Calculated properties

Calculations on Rh$_{3}$IrCaSr (R3m, no. 160) (biaxially strained by +1% in the (11-20) plane) with PET-MAD-S 1.6 (machine-learned potential) yield a strain energy per atom of 2.337 meV per atom and a mean biaxial stress (tension positive) of 2.003 GPa.

With vdW-DF3-opt1, we obtain for PbAuSeF (P4/nmm, no. 129) a conduction-band effective mass of 0.32 m_0.

Calculations on RuCo$_{3}$Ni$_{2}$Si$_{4}$ (Pmm2, no. 25) with GFN1-xTB (tight binding) yield an energy relative to the P2/m ordering of -52.61 meV per atom.

With r²SCAN, we obtain for BaScGa2O6 (R-3) a theoretical density of 4.615 g/cc, a mean nearest-neighbour (NN) spacing of 2.041 Å, an a of 5.260 Å, a unit-cell edge length c of 18.82 Å and an average distance from the Ga site to its 3 nearest neighbors of 1.952 Å.

With r²SCAN, we obtain for GaTi$_{3}$C (Pm-3m, no. 221) a cell volume per atom of 14.3 Å³/atom.

With HSE06, we obtain for Cd$_{3}$Hg$_{2}$SnSe$_{6}$ (C2, no. 5) (remark: doubtful: it includes the strain energy of another functional's geometry) an E$_{f}$ of -0.41 eV per atom.

Calculations on TlSnSbBr6 (P312) (-3.6% biaxial strain in the (0001) plane, other dimensions held) with HSE06 yield a mean nearest-neighbour (NN) spacing of 2.863 Å, a minimum distance from Sb to its nearest neighbors of 2.794 Å and a longest Sb–neighbour distance in the first coordination sphere of 2.794 Å.

Calculations on WZrS$_{3}$Se (Pm, no. 6) (uniaxially strained by +4.5% along [001]) with GFN1-xTB (tight binding) (remark: doubtful: it relaxed to a cell whose proportions differ from the given one's by over 8%) yield a cell volume per atom of 20.3 Å³/atom.

Calculations on ZrKCs$_{2}$OF$_{5}$ (I4mm, no. 107) with r²SCAN yield a conduction-band effective mass of 4.24 m_0.

Calculations on D022 NbAl3 (I4/mmm) with LAK yield an E$_{f}$ of -0.50 eV per atom.

Calculations on chalcopyrite silver indium selenide with LDA yield a cell volume per atom of 26.5 Å³/atom. In the lab, it shows a volume of 27.00 Å³/atom (diffraction).

Calculations on Zr6Co4Si3Ge3 (Amm2) with r²SCAN yield a density of states within about 0.4 eV of the Fermi energy of 0.741 states/eV per atom.

With HSE06, we obtain for Zr$_{2}$BAs (Cmcm, no. 63) an E$_{f}$ of -0.91 eV per atom.

With LDA, we obtain for ordered Hg$_{0.375}$Mg$_{0.625}$S$_{0.875}$Se$_{0.125}$ (P3m1, no. 156) (biaxially strained by +1% in the (0001) plane) a conduction-band effective mass of 0.13 m_0.

Calculations on Rh$_{12}$V$_{3}$Nb (Im-3m, no. 229) (lattice fixed to that of V$_{3}$SbRh$_{12}$) with r²SCAN yield a mean nearest-neighbour (NN) spacing of 2.675 Å and an average distance from the Nb site to its 12 nearest neighbors of 2.726 Å.

Calculations on KInI3 (R3) with PBEsol yield a hole effective mass m$_{h}$* harmonically averaged over directions of 0.695 m_0, an isotropic shear modulus μ (Hill approximation) of 4.87 GPa, a modulus of elasticity (Hill average) of 13.13 GPa, a second-order elastic constant C$_{11}$ of 22.41 GPa and a second-order elastic constant C$_{12}$ of 12.83 GPa.

With MACE-MPA-0 (machine-learned potential), we obtain for SnGaFe (Pmmm, no. 47) (remark: not the ground state) a lowest optical phonon frequency at Γ (imaginary shown as negative) of 83.38 cm-1.

Calculations on TiZrSi (Pnma, no. 62) with vdW-DF-cx (remark: doubtful: it includes the strain energy of another functional's geometry) yield an E$_{f}$ of -0.80 eV per atom.

With MACE-MPA-0+D3(BJ) (machine-learned potential), we obtain for C$_{12}$H$_{10}$Br$_{2}$CdN$_{2}$O$_{4}$ (P-1, no. 2) (remark: doubtful: it relaxed to a cell whose proportions differ from the given one's by over 8%; without LO-TO splitting) an ω$_{max}$(Γ) of 3153 cm-1.

Calculations on Cd$_{2}$Au$_{2}$Ca$_{3}$Sb$_{4}$ (P-3m1, no. 164) with MACE-MPA-0 (machine-learned potential) yield a second-order elastic constant C$_{44}$ of 15.03 GPa, a Poisson's ratio ν$_{H}$ in the Hill approximation of 0.310, a polycrystalline longitudinal elastic wave velocity v$_{l}$ of 3.218 km/s, a polycrystalline shear wave velocity of 1.690 km/s and a Debye temperature Θ$_{D}$ from the average sound velocity of 186.6 K.

With mTASK, we obtain for Ag$_{2}$BaSiSe$_{2}$Te$_{2}$ (Fmm2, no. 42) a theoretical band gap of 1.53 eV.

With GFN1-xTB (tight binding), we obtain for Pt$_{7}$Hf (I4/mmm, no. 139) (remark: without LO-TO splitting) an ω$_{max}$(Γ) of 137 cm-1.

Calculations on MgCdSe2 (Amm2) with r2SCAN+D3(BJ) yield a hole effective mass m$_{h}$* harmonically averaged over directions of 0.784 m_0.

With HSE06, we obtain for Pt$_{6}$SiSb (P4/mmm, no. 123) a density of states within about 0.2 eV of the Fermi energy of 0.359 states/eV per atom.